RaCrSeO6 (space group P312), at 6 gigapascals | DFT-r2SCAN | magnetic moment: 0.22 μ_B/atom
InCuS2 (space group R-3m) | mBEEF (remark: doubtful: it includes the strain energy of another functional's geometry) | formation energy: -0.47 eV per atom [measured: InCuS2 (I-42d): formation enthalpy = -222 kJ/mol, or -0.574 eV per atom (give or take 0.034, from 902 to 1,110 K, by Knudsen-cell mass spectrometry)]
Sc3RuIr2Al3 (space group P-62m), -3.6% uniaxial strain along [0001], other dimensions held | DFT-PBEsol | N(E) within ~0.2 eV of EF: 0.771 states/eV per atom | E(ε) − E(0): 12.71 meV/atom | σ_uniaxial (tensile > 0): -7.200 GPa
ordered HfGe0.5Si0.5O4 (space group P-4m2), (001) biaxial strain, ε = +1% | DFT-PBEsol | lowest optical-branch frequency at the BZ center (negative for an imaginary mode): -92.89 cm⁻¹ | average ε∞: 4.058 | n_avg (long-wavelength limit, mean over directions): 2.014 | extraordinary minus ordinary refractive index: 0.021
Mg2ZrTaN4 (magnesium zirconium tantalum nitride) (space group Imma), Imma ordering, 46% unlike pairs | MGGAC | N(E) within ~0.4 eV of EF: 0.208 states/eV per atom
Cu2Te (copper telluride) (space group Cmcm) | r²SCAN+D3(BJ) | cell volume per atom: 19.1 A^3/atom
Mg-Lu-Ag compound MgLuAg2 (space group P4/mmm) | DFT-HSE06 | N(E) within ~0.2 eV of EF: 0.461 states/eV per atom | average Fermi velocity: 6.983 10⁵ m/s
Ir3Si2 (iridium silicide) (space group P-3m1), (0001) biaxial strain, ε = -1% | MACE-MPA-0 (machine-learned potential) | cell volume per atom: 14.3 A^3/atom
SrMg3PbN4 (space group P-1), P1 order with 27% unlike pairs | DFT-r2SCAN | cell volume per atom: 14.5 A^3/atom
V-Co compound VCo3 (space group P63/mmc), (0001) biaxial strain, ε = -3% | DFT-r2SCAN | length of lattice vector a: 4.776 Å | c: 12.18 Å | density: 9.431 g/cm3 | mean nearest-neighbour distance: 2.370 Å | minimum first-shell coordination distance d_min of V: 2.388 Å | longest V–neighbour distance in the first coordination sphere: 2.499 Å [measured: unstrained VCo3 (P63/mmc): a = 5.032, c = 12.27 Å (diffraction)]
Sc2SeTe2 (space group R-3m) | DFT-r2SCAN (remark: doubtful: it includes the strain energy of another functional's geometry) | formation energy: -1.55 eV per atom
LiCuIn2Se2S2 (space group C2) | DFT-HSE06 | density: 4.571 g/cm3 | mean nearest-neighbour distance: 2.424 Å | length of lattice vector a: 8.083 Å | length of lattice vector b: 11.48 Å | c: 5.709 Å | angle β between the conventional lattice vectors a and c: 134.3 °